Calculated properties

Task: estimate the revPBE+D3 result for MnNb2O6 (Pbcn, #60) (remark: D3 may have made this false).
Answer: formation energy -2.4 eV per atom

Task: estimate the revPBE+D3 result for Na2Te (Fm-3m).
Answer: formation energy -0.9 eV per atom
Experimentally, it has a formation enthalpy of -349.4 kJ/mol (298 K).

Task: estimate the optB88-vdW result for Mn3Ta2O8 (I41/a, #88).
Answer: formation energy -2.4 eV per atom

Task: estimate the DFT-PBEsol result for orthorhombic LaGaO3 (Pnma, #62).
Answer: formation energy -2.8 eV per atom

Task: estimate the RPBE result for D023 HfAl3.
Answer: formation energy -0.4 eV per atom
Experiment gives it a formation enthalpy of -148 kJ/mol (powder, 300 K, high-temperature direct drop calorimetry).

Q: What does revPBE give for KSb (P21/c, #14)?
A: The formation energy is -0.4 eV per atom.
In the lab, KSb (P21/c) shows a formation enthalpy of -83 kJ/mol (298 K, thermochemical tables).

Task: estimate the DFT-HSE06 result for L12 ScAl3 (Pm-3m, #221).
Answer: formation energy -0.5 eV per atom
Experimentally, it has a formation enthalpy of -174 kJ/mol (L12 ordered cubic, 300 K).

Q: What does vdW-DF-cx give for lacunar spinel GaV4Se8 (F-43m)?
A: The formation energy is -0.7 eV per atom.

Q: What does vdW-DF3-opt2 give for spinel Co3O4?
A: The formation energy is -1.2 eV per atom.
Experiment gives it a formation enthalpy of -216.3 kcal/mol (spinel, 298 K).

Q: What does r²SCAN+rVV10 give for CdSiO3 (P21/c)?
A: The formation energy is -2.4 eV per atom.
As measured, CdSiO3 (P21/c) has a formation enthalpy of -1189 kJ/mol, or -2.465 eV/atom (monoclinic, 298 K).

Task: estimate the PBE+D3 result for LiCa3OsO6 (R-3c).
Answer: formation energy -2.4 eV per atom

Q: What does HSEsol give for B2 NiGa (Pm-3m, #221)?
A: The formation energy is -0.5 eV per atom.
In the lab, it shows a formation enthalpy of -0.4654 eV/atom (powder, 298 K, direct synthesis calorimetry).

Task: estimate the revPBE result for RbCu2VS4 (Ama2, #40).
Answer: formation energy -0.8 eV per atom

Task: estimate the PBE+D3 result for CsCl-type TmAu.
Answer: formation energy -0.9 eV per atom

Q: What does SCAN give for SrB4O7 (Pmn21, #31)?
A: The formation energy is -2.8 eV per atom.
In the lab, it shows a formation enthalpy of -3332.6 kJ/mol (orthorhombic, 298 K).

Q: What does DFT-HSE06 give for alpha-ZrPt?
A: The formation energy is -1.3 eV per atom.
Experiment gives it a formation enthalpy of -190 kJ/mol.

Q: What does r²SCAN+rVV10 give for beta-RuP4 (P-1, #2)?
A: The formation energy is -0.5 eV per atom.

Q: What does LAK give for KInSe2 (C2/c, #15)?
A: The formation energy is -1.1 eV per atom.

Task: estimate the DFT-HSE06 result for α-Bi2Mo3O12.
Answer: formation energy -1.7 eV per atom

Task: estimate the vdW-DF2 result for ZrGeTe4 (Cmc21, #36).
Answer: formation energy -0.5 eV per atom

Task: estimate the DFT (LDA) result for inverse spinel CuFe2O4 (Imma, #74).
Answer: formation energy -1.2 eV per atom
As measured, CuFe2O4 (phase not stated) has a formation enthalpy of -231.35 kcal/mol, or -1.4332 eV/atom (298 K).

Q: What does PBE+U give for β-NaFeO2?
A: The formation energy is -1.8 eV per atom.
As measured, NaFeO2 (Pna21) has a formation enthalpy of -698.3 kJ/mol (orthorhombic, 298 K).

Q: What does DFT-HSE06 give for rock-salt TiN?
A: The formation energy is -1.8 eV per atom.
In the lab, TiN (Fm-3m) shows a formation enthalpy of -338 kJ/mol (cubic, 298 K).

Task: estimate the r²SCAN+D3 result for GdAs (Fm-3m).
Answer: formation energy -1.8 eV per atom
In the lab, it shows a formation enthalpy of -74.4 kcal/mol (NaCl structure).